Simulation summary

PBEsol+D3(BJ) gives wurtzite ZnS (P63mc, hexagonal) (uniaxial [11-20] strain of -2.4%) a mean electron mass of 0.18 electron masses. In experiments on unstrained ZnS (P63mc), the electron mass is 0.28 m_e (experimental value quoted from Madelung's 1992 compilation).
DFT (LDA) gives Mg2NCl (R-3m) (+1.5% shear strain between [11-20] and [1-100]) a mean electron mass of 0.23 electron masses.
DFT-PBEsol predicts that Zn3Mg2O5 (Imm2, orthorhombic) (+2% [100] uniaxial strain, lateral dimensions fixed) has a mean electron mass of 0.23 electron masses.
DFT-r2SCAN predicts that Cd2SeTe (Cm, monoclinic) has a mean electron mass of 0.09 electron masses.
optB88-vdW gives paraelectric NbLiO3 (R-3c, rhombohedral) (uniaxial [1-100] strain of +2%) (remark: doubtful) a mean electron mass of 0.57 electron masses.
DFT-r2SCAN gives SnGeTi2O8 (P3, trigonal) (remark: doubtful) a mean electron mass of 1.71 electron masses.
DFT-PBEsol predicts that Ga6AlP2As5 (R3m) (+2% uniaxial strain along [0001], other dimensions held) has a mean electron mass of 0.05 electron masses.
LAK gives Zn2Mg3O5 (R-3m, rhombohedral) (under 8 GPa) a mean electron mass of 0.38 electron masses.